First-principles data

| Crystal | Symmetry | Case | Method | Atomic volume [Å3/atom] | experimental value |
|---|---|---|---|---|---|
| HfNb3Ga2N2 | P3m1 | - | DFT-r2SCAN | 14 | - |
| L12 Pt3Ag | Pm-3m | +0.8% [001] uniaxial strain | DFT-r2SCAN | 16 | unstrained Pt3Ag (Pm-3m): volume 14.83 Å³/atom (diffraction) |
| Sr2Au4ZnGaIn2 | C222 | - | HISS | 23 | - |
| V7Al | Cmmm | - | DFT-PBEsol | 13 | - |